Formula & Space group & Case & Functional & Remark & Cell volume per atom [A^3/atom] & experiment \\
\hline
orthorhombic NiTiSi & #62 & (001)-plane biaxial strain: +1.5% & AM05 & - & 13.1 & unstrained NiTiSi (Pnma): volume 13.19 Å³/atom (diffraction) \\
SnMg$_4$SiO$_8$ & #12 & - & SevenNet-0 (machine-learned potential) & - & 11.0 & - \\
Ni$_6$Gd$_3$Si$_4$P$_2$ & #71 & - & PBE+U & - & 14.9 & - \\
lead ruthenium oxide (PbRu$_3$O$_8$) & #12 & uniaxial [001] strain of -2% & GFN1-xTB (tight binding) & - & 11.8 & - \\
intermetallic FeCo$_3$PdNi$_3$ & #115 & uniaxial [001] strain of -2.4% & EAM (force field) & - & 11.6 & - \\
SiC & #160 & - & MACE-MPA-0 (machine-learned potential) & - & 10.7 & SiC (P3m1): volume 10.34 Å³/atom (diffraction) \\
TiTa2W3 & P2/m & +1.2% biaxial strain in the (100) plane & EAM (force field) & - & 17.0 & - \\
magnesium aluminum zirconium nitride (MgAl$_4$ZrN$_6$) & #8 & - & PET-OMAD-S (machine-learned potential) & - & 11.5 & - \\
BaSrTi2O6 & Fm-3m & - & GGA-PBEsol & doubtful: the cells may differ in a second way, such as a distortion that only some of them made, so their differences needn't come from the stated change & 12.3 & - \\
Au & #229 & - & r²SCAN & - & 17.7 & Au (Fm-3m): volume 16.88 Å³/atom (293 K, diffraction) \\
intermetallic WMo$_2$ & #12 & (001)-plane biaxial strain: -2% & GGA-PBEsol & - & 15.1 & - \\
hafnium zirconium oxide (HfZr$_4$O$_{10}$) & #139 & (001)-plane biaxial strain: -1.5% & GGA-PBEsol & - & 10.5 & - \\
nickel germanide (NiGe) & #221 & - & GGA-PBEsol & - & 12.6 & NiGe (Pnma): volume 13.40 Å³/atom (diffraction) \\
calcium strontium titanium oxide (Ca$_2$SrTi$_3$O$_9$) & #65 & under an applied pressure of 4 GPa & GGA-PBE & - & 11.6 & - \\
monoclinic CoSb2 & P21/c & +2% biaxial strain in the (001) plane & GGA-PBEsol & - & 20.1 & - \\
GaInSeS & #156 & under an applied pressure of 2 GPa & PBE+D3(BJ) & - & 24.0 & - \\
lanthanum zinc tin oxide (La$_2$ZnSnO$_6$) & #123 & - & MACE-MPA-0+D3(BJ) (machine-learned potential) & - & 13.0 & - \\
W2Ag & Fmmm & - & EAM (force field) & - & 16.8 & - \\
Al2PAs & P3m1 & +3.6% biaxial strain in the (0001) plane & GFN1-xTB (tight binding) & - & 22.6 & - \\
PdNi3Ge4 & Pm & at 15 GPa & GGA-PBE & - & 13.3 & - \\
TaSi5Ge6 & P-4m2 & - & PET-OMat-S (machine-learned potential) & - & 22.6 & - \\
SnSi$_2$O$_6$ & #21 & - & MACE-MPA-0 (machine-learned potential) & - & 16.5 & - \\
GeSi$_2$N$_4$ & #160 & - & CHGNet 0.3.0 (machine-learned potential) & - & 9.1 & - \\
hafnium titanium nitride (Hf$_3$TiN$_4$) & #166 & (0001)-plane biaxial strain: +3% & PET-MAD-S 1.6 (machine-learned potential) & - & 11.5 & - \\